{"formula": "cubic perovskite barium ruthenate", "xc": "r²SCAN", "magnetic moment [μB per atom]": 0.4, "lab value": "saturation moment per atom 0.16 μB (3C cubic perovskite)"}
{"formula": "Ba3Pb3V4S16", "sg": "C2/m", "xc": "PET-OMat-S (machine-learned potential)", "enthalpy of formation [eV per atom]": -1.0}
{"formula": "Ca1 Fe2 Hf1 O6", "sg": "R32, no. 155", "xc": "PBE", "volume per atom [Å³ per atom]": 11}
{"formula": "Co2 Mn1 Pd1", "sg": "P4mm, no. 99", "case": "uniaxial strain ∥ [110]: +3%", "xc": "r²SCAN", "magnetic moment [μB per atom]": 2.0}
{"formula": "forsterite (magnesium orthosilicate)", "sg": "Pnma, no. 62", "case": "pressurized to 2.5 GPa", "xc": "r²SCAN", "computed energy band gap [eV]": 5.8, "lab value": "Mg2SiO4 (forsterite, olivine, Pnma) at ambient pressure: band gap 8.8 eV (approximate)"}
{"formula": "lead metaniobate", "sg": "R3, no. 146", "case": "(0001) in-plane biaxial strain of +1.5%", "xc": "PBEsol", "ΔE vs. the undeformed cell [meV per atom]": 3.344, "mean biaxial stress (tension positive) [GPa]": 2.987}
{"formula": "As2 Ge2 Te5", "sg": "P-3m1, no. 164", "case": "uniaxial strain ∥ [11-20]: +1%", "xc": "GLLB-SC", "m_e* [m_0]": 0.07}
{"formula": "Ca3 Hg2 Sn2 Sr1", "sg": "P-4m2, no. 115", "case": "uniaxial strain ∥ [001]: +3%, transverse dimensions constant", "xc": "PBE", "mean NN distance [angstrom]": 3.385, "shortest Sn–X distance (X in the first shell) [angstrom]": 3.365, "longest Sn bond length in the first coordination shell [angstrom]": 4.147}
{"formula": "Mg1 O2 Pb1", "sg": "P4mm, no. 99", "xc": "rev-vdW-DF2", "m_e* [m_0]": 0.58}
{"formula": "N4 Nb1 Ta1 Ti2", "sg": "Pmm2, no. 25", "xc": "SevenNet-0 (machine-learned potential)", "lowest zone-centre optic mode frequency (negative when imaginary) [cm-1]": 50.54}
{"formula": "Al2PAs", "sg": "P3m1", "xc": "PET-OMAD-S (machine-learned potential)", "arithmetic mean of the Voigt and Reuss shear moduli [GPa]": 37.78, "Hill-averaged Young's modulus [GPa]": 96.89, "single-crystal elastic constant C11 [GPa]": 130.2, "single-crystal elastic constant C12 [GPa]": 55.09, "single-crystal elastic constant C13 [GPa]": 37.25, "single-crystal elastic constant C33 [GPa]": 147.9}
{"formula": "Fe2MnNi", "sg": "P4/mmm", "xc": "MACE-MPA-0 (machine-learned potential)", "single-crystal elastic constant C44 [GPa]": 130.6, "isotropic Poisson ratio (VRH)": 0.252, "speed of sound (longitudinal, polycrystalline) [km s⁻¹]": 5.803, "transverse elastic wave velocity in the polycrystal [km s⁻¹]": 3.340, "Debye temperature from elastic constants [K]": 494.2}
{"formula": "sodium chromate", "sg": "Cmcm, no. 63", "xc": "r²SCAN", "remark": "doubtful", "m_e* [m_0]": 3.33}
{"formula": "Al1 Bi2 O6 Sc1", "sg": "C2/m, no. 12", "case": "cell parameters taken from Bi2FeAlO6", "xc": "SCAN", "computed energy band gap [eV]": 1.8}
{"formula": "disilicon dinitride oxide", "sg": "Imm2, no. 44", "xc": "PBEsol", "mass density [g/cm³]": 2.749, "mean NN distance [angstrom]": 1.671, "lattice parameter a [angstrom]": 2.900, "b-axis length [angstrom]": 8.854, "lattice parameter c [angstrom]": 4.713, "average distance from the Si site to its 4 nearest neighbors [angstrom]": 1.707, "lab value": "Si2N2O (orthorhombic, Cmc21): density 2.81 g/cm³ (theoretical (full) density)"}
{"formula": "palladium ditelluride", "sg": "P-3m1, no. 164", "case": "pressurized to 8 GPa", "xc": "TPSS", "volume per atom [Å³ per atom]": 23, "lab value": "PdTe2 (P-3m1) at ambient pressure: volume 23.90 Å³/atom (113 K, diffraction)"}